First-principles data

formula & space group & method & remark & result & experiment \\
\hline
Rb2VO3 & #63 & r²SCAN+U & without scattering by spins & r2SCAN+U phonon thermal conductivity in the a direction at 300 K from Boltzmann transport theory 1.47 W/m·K; b-axis κL at 300 K from the phonon BTE with r2SCAN+U 1.60 W/m·K; κph ∥ c (300 K, BTE, r2SCAN with Hubbard U) 5.84 W/m·K; maximum directional κL at 300 K from the r2SCAN+U phonon Boltzmann transport equation 5.84 W/m·K; orientation-averaged κph at 300 K with all elements monoisotopic (Boltzmann transport, r2SCAN with a Hubbard U correction) 2.98 W/m·K & - \\
Mg4HgS5 & R3m & r²SCAN+rVV10 & - & lattice thermal conductivity along the a axis at 300 K from the Boltzmann transport equation with r2SCAN 8.05 W/m·K; κ_lat,b (300 K, BTE, r2SCAN) 8.05 W/m·K; lattice thermal conductivity κL in the c direction at 300 K from the phonon BTE with the r2SCAN functional 0.77 W/m·K; phonon mean free path at 50% cumulative lattice thermal conductivity at 300 K (BTE, r2SCAN) 17.1 nm; average LTC at 300 K excluding isotope scattering, from r2SCAN Boltzmann transport calculations 5.81 W/m·K; four-phonon contribution to the total scattering rate of heat-carrying phonons at 300 K (BTE, r2SCAN) 21.0 % & - \\
Heusler Ni2MnSb & Fm-3m & r²SCAN+DMFT at 600 K with a fixed double counting, paramagnetic, with an assumed rate for phonons & - & electrical resistivity ρ of the paramagnetic phase at 600 K from DMFT 117 μΩ cm; DMFT thermopower in the paramagnetic state at 600 K 24 μV K⁻¹ & - \\
Ba4Ga2O7 & #14 & r²SCAN & - & mean atomic volume 17.5 Å3/atom & volume 17.47 Å³/atom (diffraction) \\
(100) Mg2TeO5 surface & #15 & r²SCAN & - & E_vac − E_VBM 6.96 eV & - \\
Ba2AuBi & #225 & evGW0 & - & theoretical energy band gap 1.03 eV & - \\
Mn6AlGe & P4/mmm & r²SCAN & - & unsigned degree of spin polarisation at EF 45 % & - \\
Cu2ZnIn2S5 & #20 & HSE06 & - & theoretical Eg (direct) 1.53 eV; theoretical E_gap with SO coupling 1.52 eV; ρ_calc 4.56 g/cm^3; formation energy with respect to competing phases 2 meV per atom & - \\